Computed values

Mg2PI (P3m1) | DFT-PBE | formation enthalpy: -0.82 eV/atom
CaC2 (calcium acetylide) (I4/mmm) | DFT-PBEsol | crystallographic density D_x: 2.301 g/cm3 | average distance from each atom to its closest neighbor: 1.686 Å | lattice parameter a: 3.820 Å | c-axis lattice parameter: 6.338 Å | average distance from the Ca site to its 10 nearest neighbors: 2.727 Å; vs measured: density = 2.22 g/cm³ (tetragonal, 298 K), a = 3.878, c = 6.383 Å (tetragonal)
ZrPtS2Se2 (P-3m1) | WC | average DOS within approximately ±0.2 eV of the Fermi level: 0.133 states/eV per atom
Ti3C2Ge (P63/mmc), +0.75% biaxial strain in the (0001) plane | MACE-MPA-0 (machine-learned potential) | wavenumber of the lowest-lying optical phonon at the Brillouin zone centre (negative if imaginary): 76.00 cm-1
LaP3O9 (C2221) | DFT-PBEsol (remark: doubtful) | average electron effective mass: 6.67 mₑ
Sr2BiTaO6 (Pmm2) | r²SCAN+rVV10 | formation enthalpy: -2.66 eV/atom
Cs2HgInBr6 (Fm-3m), at 1.5 GPa | DFT-PBEsol | V/N: 33.0 Å^3/atom
Pt4S3Se5 (P3m1), -2.4% equibiaxial strain in (0001) | r²SCAN+D3(BJ) | strain-induced change in total energy: 13.73 meV atom⁻¹ | average in-plane stress (tensile positive): -4.532 GPa
SnSi5 (Imm2) | optB86b-vdW | hole eff. mass (directional harmonic avg.): 0.191 mₑ
Li3Ni3TeO8 (R-3m), -0.8% equibiaxial strain in (0001) | SevenNet-0 (machine-learned potential) | strain-induced change in total energy: 0.881 meV atom⁻¹ | average in-plane stress (tensile positive): -1.750 GPa
BiCrO3 (R32), -3% uniaxial strain along [0001], other dimensions held | DFT-PBE | net magnetization: 0.60 μB per atom; vs measured: unstrained BiCrO3 (C2/c): saturation moment per atom = 0.01 μB (in a saturating field, approximate weak net moment of antiferromagnet, below 120 K)
high cristobalite (silicon dioxide), uniaxially strained by +3.6% along [001] | DFT-r2SCAN | crystallographic density D_x: 1.955 g/cm3 | average distance from each atom to its closest neighbor: 1.607 Å | shortest bond length from Si to its first coordination sphere: 1.607 Å | distance from Si to its farthest first-shell neighbor: 1.607 Å | average strain perpendicular to the loading direction: -1.449 %; vs measured: unstrained SiO2 (β-cristobalite, Fd-3m): density = 2.2 g/cm³
wurtzite aluminium phosphide | DFT-PBE (remark: without LO-TO splitting) | highest optical phonon frequency at Γ: 426 cm-1
Se3Cl2 (P2_1/c), uniaxially strained by +1.2% along [100] | DFT (LDA) | V/N: 23.7 Å^3/atom
SnBi2S6 (R3), +1% equibiaxial strain in (0001) | DFT (LDA) | theoretical bandgap energy: 0.00 eV
InNaO (P4/mmm), -0.5% equibiaxial strain in (001) | PET-OMat-S (machine-learned potential) | strain-induced change in total energy: 0.223 meV atom⁻¹ | average in-plane stress (tensile positive): -0.432 GPa
B4P2AsSb (Cm) | DFT (LDA) (remark: doubtful) | average electron effective mass: 0.30 mₑ
zinc-blende ZnS (F-43m) | DFT-PBE | V/N: 20.2 Å^3/atom; vs measured: volume = 19.09 Å³/atom (diffraction)
Mn3Co3Al2N2 (Pmmm) | DFT-PBE (remark: doubtful: it includes the strain energy of another functional's geometry) | formation enthalpy: -0.32 eV/atom
Sn4GeS3Te2 (Cm) | DFT-PBEsol | formation enthalpy: -0.34 eV/atom
ScAlO3 (scandium aluminate) (Cm), -1.5% equibiaxial strain in (100) | DFT-PBEsol | V/N: 11.0 Å^3/atom; vs measured: unstrained ScAlO3 (Pnma): volume = 9.30 Å³/atom (283 K, diffraction)
CsCuH4SO5 (Cm) | PBEsol+D3(BJ) | average electron effective mass: 1.04 mₑ
CrCdSTe (P3m1) | DFT-PBE (remark: doubtful: it includes the strain energy of another functional's geometry) | formation enthalpy: -0.25 eV/atom
LuTaO4 (lutetium tantalate) (I-4m2) | DFT-PBEsol | hole eff. mass (directional harmonic avg.): 2.548 mₑ | G_H: 35.88 GPa | VRH-averaged elastic modulus E: 100.7 GPa | C11: 359.7 GPa | C12: 101.8 GPa